DFT results

compound	symmetry	system	method	remark	result	expt.
BaCu2Ga (0001) surface	R-3m, rhombohedral	-	r2SCAN	on (0001), N next to Ba, H to Cu	E_ads(dissociated NH3, adjacent fragments, r2SCAN) -1.28 eV	-
SrSc4Si5O17	P2_1/m, monoclinic	-	an estimate of Ce³⁺'s light (r2SCAN+U ΔSCF and a learned potential's force constants, scaled to measurement)	-	estimated Ce³⁺ 5d→4f emission energy 3.46 eV	-
Bi4GeSe7 (0001) surface	P-3m1, trigonal	-	band alignment in G0W0 (on r2SCAN's bands)	-	G₀W₀ ionisation potential (IP) 6.16 eV; EA (G0W0, most stable surface) 5.25 eV	-
CaAl2O4	P2_1, monoclinic	compare: structure	LDA against the same structure relaxed again	-	relative energy ΔE_LDA with respect to the trial's reported lower-energy structure 74 meV/atom	-
h-ScRuSi	-	-	r2SCAN+rVV10	-	B0 173 GPa	-
Y4GeN3	P63/mmc	-	HSE06	-	calculated energy gap 0.00 eV	-
Fe3Ni3Pt2	Fmmm, orthorhombic	-	r2SCAN	-	mass density 12.24 g/cm3; E_hull (compound itself excluded from the hull) 12 meV/atom; cohesion energy 5.15 eV per atom; DOS(EF) 0.57 per eV per atom	-
Cu8ScGa7O16 (2 0 -1) surface	C2/m, monoclinic	-	r2SCAN	-	surface energy per unit area 0.83 J/m²	-
Al2SiTe	I-42d, tetragonal	-	HSE06	-	calculated smallest direct gap 1.59 eV; calculated band gap including spin-orbit coupling 1.47 eV	-
CaPtO3 (0 1 1) surface	Cmcm, orthorhombic	-	r2SCAN	-	surface energy per unit area 1.58 J/m²	-
Ni3GaSn2	P6/mmm, hexagonal	-	RPBE	−1.51 eV on another face	energy of adsorption of CO (GGA-RPBE) -1.03 eV	-
InRh2S4	Fd-3m	(211) surface	r2SCAN	-	surface energy per unit area 0.74 J/m²	-
Nb3Au2	I4/mmm	-	r2SCAN	-	B0 187 GPa	-
K3Ni2O4	Cmcm, orthorhombic	-	r2SCAN+U+rVV10	-	average volume per atom 15.6 A^3/atom	volume 16.02 Å³/atom (diffraction)
Zr4AlN2	P6_3/mmc, hexagonal	-	r2SCAN	-	average volume per atom 16.4 A^3/atom	-
HgIn4Te3 (1 0 -1) surface	P2/c, monoclinic	-	r2SCAN+rVV10	-	vacuum work function 4.31 eV	-